compound & space group & case & theory & remark & computed band gap [eV] & observed \\
\hline
Pb2CdBeP4 & No. 82 & lattice parameters set to BeCdSn2P4 values & PBE0 & - & 1.26 & - \\
monoclinic As$_2$H$_2$K$_3$RbZn$_2$ & Pm & - & GW (G0W0@PBEsol) & - & 2.46 & - \\
Ga2Al2PBi3 & R3m & - & HSE12s & - & 0.00 & - \\
hafnon (HfO$_4$Si) & - & shear strain of +1.5% between the [110] and [001] directions & RS-DDH & - & 7.99 & unstrained HfO4Si (amorphous): band gap = 6.0 eV \\
tetragonal AuGeMn$_2$ & P4/mmm & - & PBEsol+DMFT & - & 0.00 & - \\
tetragonal Cu$_2$Ru$_3$W & P4/mmm & - & r²SCAN+SOC & - & 0.00 & - \\
orthorhombic Sb$_2$Te$_5$ & Fdd2 & - & DFT-HSE06 & - & 0.96 & - \\
monoclinic AlLi$_2$S$_3$SeY & Pm & - & GW (G0W0@r²SCAN) & - & 2.71 & - \\
Sr3CaAg8 & Cm & - & DFT (LDA) & - & 0.00 & - \\
CaSiTeO6 & P-6c2 & - & DD-r²SCANH & - & 7.13 & - \\
RaSrSTe & R3m & +2% uniaxial strain along [0001] & DFT-HSE06 & - & 2.44 & - \\
rhombohedral La$_2$O$_6$PdZn & R$\bar{3}$ & - & GW (G0W0@HSE06) & - & 3.65 & - \\
tetragonal Al$_5$AsP$_4$ & I$\bar{4}$m2 & -1.2% uniaxial strain parallel to [100] & ωB97X & doubtful: the k-mesh, or the interpolation on it, may be too coarse & 7.53 & - \\
YPtP2 & I-4m2 & - & DFT (LDA) & - & 0.00 & - \\
tetragonal GeTe$_2$ & I4/mmm & fixed SnTe$_2$ cell & SCAN+rVV10 & - & 0.00 & GeTe2 (phase not stated): optical gap = 0.81 eV (film, annealed at 120 °C, partly crystallised, Tauc plot) \\
monoclinic CaO$_3$Sn & C2/m & - & HISS & - & 4.94 & CaO3Sn (orthorhombic perovskite, Pnma): band gap = 4.4 eV \\
rhombohedral N$_4$Sn$_2$Zr & R3m & - & DFT-HSE06 & - & 2.01 & - \\
trigonal PdTe$_2$ & P$\bar{3}$m1 & -0.75% uniaxial strain parallel to [0001] & TM & - & 0.00 & unstrained PdTe2 (P-3m1): band gap = 0 eV (a metal, no gap) \\
K4Pt2SeS3 & C2 & - & HISS & - & 2.83 & - \\
tetragonal Fe$_4$Ir & I4/m & +2% uniaxial strain parallel to [110] & DFT-PBEsol & - & 0.00 & - \\
Nb2PtAu & I4/mmm & - & DFT-HSE06 & - & 0.00 & - \\
rhombohedral CaO$_6$TiY$_2$ & R3 & - & evGW@r²SCAN & - & 7.06 & - \\
tetragonal PtV$_7$ & I4/mmm & - & DFT-PBEsol & - & 0.00 & - \\
monoclinic In$_2$N$_4$ScY & C2/m & - & DFT-HSE06 & - & 2.95 & - \\